Computed values

1. rhodium zinc silicide Rh2ZnSi2 (space group #127): r²SCAN volume 14 Å³ per atom
2. lanthanum nickel platinum silicide La2NiPtSi2 (space group #7): r2SCAN+rVV10 volume 21 Å³ per atom
3. potassium sodium copper selenide KNaCu2Se2 (space group #164): r²SCAN volume 22 Å³ per atom
4. RhClBr2 (space group #12): r2SCAN+D3(BJ) volume 25 Å³ per atom
5. SnGe3O8 (space group P2/m): r2SCAN+rVV10 volume 10 Å³ per atom
6. lithium copper scandium selenide LiCuSc2Se4 (space group #121): r2SCAN+D3(BJ)-ATM volume 25 Å³ per atom
7. zirconium sulfide ZrS (space group #189): r²SCAN volume 20 Å³ per atom; vs experimental value: ZrS (P4/nmm): volume 19.88 Å³/atom (diffraction)
8. SiGe (space group #95), uniaxially strained by -1.2% along [001]: PET-OMAD-S (machine-learned potential) volume 21 Å³ per atom
9. Bi2Sb2SeSTe4 (space group #10): HSE06+D3(BJ) volume 29 Å³ per atom
10. La-Au-Sn compound LaAuSn (space group #186), -2% equibiaxial strain in (0001): PET-OMat-S (machine-learned potential) volume 26 Å³ per atom
11. gallium aluminum phosphide GaAl2P3 (space group #44), +1% equibiaxial strain in (001): GGA-PBEsol volume 21 Å³ per atom
12. magnesium lead sulfide MgPb2S3 (space group #71): r²SCAN volume 24 Å³ per atom
13. Na-Au-Bi compound Na2AuBi (space group #63): SevenNet-0 (machine-learned potential) volume 28 Å³ per atom
14. B2AsSb (space group R3m), -1.5% uniaxial strain along [1-100]: PET-MAD-S 1.6 (machine-learned potential) volume 16 Å³ per atom
15. Sr-Pt-Al compound SrPtAl3 (space group #107): r²SCAN volume 21 Å³ per atom
16. Sn3Ge3Pb4 (space group #160): PET-OMat-S (machine-learned potential) volume 35 Å³ per atom